Calculated properties

## SrCoCmO4 (I4mm, no. 107)
r2SCAN+U results
hole mass (in the ab plane): 3.1 m_e
hole mass (along c): 3.7 m_e

## Y3Ru2Zn3 (Cmcm)
r²SCAN results
nearest neighbours (Ru–Zn): 2.51 Å
nearest neighbours (Y–Zn): 2.92 Å
nearest neighbours (Y–Ru): 2.94 Å

## Cu2TiSi2 (I4/mmm, no. 139)
r²SCAN results
mean interband ε2 from 800 to 2500 nm: 38

## NbCs2I2Cl4 (I4/mmm, no. 139)
r2SCAN+rVV10 results
electron effective mass: 2.40 m_e

## Al2Ir2Mg (P4/mbm, no. 127)
r²SCAN results
states at the Fermi level per eV per atom of its element (Ir 5d): 0.29
states at the Fermi level per eV per atom of its element (Al 3p): 0.18

## Nb11Al2K4O20F (I4/mmm, no. 139)
r²SCAN results
hole mass (in the ab plane): 3.9 m_e
hole mass (along c): 4.5 m_e

## Y2SiO5 (Pnma)
HSE06 results
calculated band gap: 6.07 eV
measured: Y2SiO5 (C2/c): optical gap = 6.69 eV (8 K)

## Fe22Ca2O33 (P1, no. 1)
r2SCAN+U shifted to the HSE06 gap results
refractive index at 589 nm (at 44° from b): 2.36
refractive index at 589 nm (at 57° from b): 2.40
refractive index at 589 nm (at 33° from a): 2.44